First-principles data

Crystal & Space group & Theory & Remark & Result & experimental value \\
\hline
rocksalt barium oxide & - & r2SCAN+rVV10 & - & formation enthalpy -2.83 eV atom⁻¹ & formation enthalpy -558.2 kJ/mol (298 K) \\
tetragonal erbium phosphate & - & MS2 & without LO-TO splitting & highest-frequency Γ mode without LO–TO splitting 1058 cm⁻¹ & highest zone-centre phonon 1060 cm⁻¹ (single crystal, 295 K, polarised Raman scattering) \\
CeRh$_3$ & Pm$\bar{3}$m & HSEsol & - & formation enthalpy -0.73 eV atom⁻¹ & - \\
tolbachite (copper(II) chloride) & - & LAK & - & volume per atom 22.6 Å³/atom & volume 21.92 Å³/atom (diffraction) \\
CoFe2O4 & Imma & r2SCAN0 & - & bulk elastic modulus 209 GPa & CoFe2O4 (Fd-3m): bulk modulus 185.7 GPa (single crystal, from measured single-crystal elastic constants) \\
CsCl-type MgY & - & GGA-PBE & - & formation enthalpy -0.11 eV atom⁻¹ & formation enthalpy -25.2 kJ/mol (powder) \\
ilmenite sodium bismuthate & - & PBE0 & - & theoretical minimum vertical gap between the valence and conduction bands 3.59 eV & - \\
BST50 & Fm$\bar{3}$m & vdW-DF3-opt2 & - & volume per atom 12.3 Å³/atom & - \\
Ba$_2$InSe$_5$Y & Cmc2$_1$ & B3LYP & - & formation enthalpy -1.91 eV atom⁻¹ & - \\
rocksalt cerium nitride & - & GGA-PBEsol & - & length of lattice vector a 4.991 angstrom & a = 5.02 Å (NaCl type) \\
CuMnO$_2$ & C2/m & optB88-vdW & - & length of lattice vector a 5.603 angstrom; unit cell dimension b 2.878 angstrom; unit-cell parameter c 5.926 angstrom; ∠(a, c) 103.84 ° & a = 5.592, b = 2.883, c = 5.892 Å (on the paper's own axes) \\
half-Heusler CoHfSb & - & OFR2 & - & elastic modulus C$_{33}$ 302 GPa; elastic modulus C$_{44}$ 79.2 GPa; elastic modulus C$_{66}$ 79.2 GPa & - \\
L21 Ni$_2$SnZr & - & optB86b-vdW & - & longitudinal sound speed 5.03 km/s; transverse sound velocity v$_t$ 2.36 km/s; characteristic Debye temperature Θ 314 K & Debye temperature 318 K (calorimetric, low-temperature specific heat) \\
B2 CoHf & - & BLYP & - & Hf spin moment 0.04 μ_B; Co spin moment 1.03 μ_B & - \\
AgGdGe & P$\bar{6}$2m & PBE0 & - & Gd spin moment 7.10 μ_B & - \\
half-Heusler BiLuPt & - & AM05 & - & formation enthalpy -0.95 eV atom⁻¹ & - \\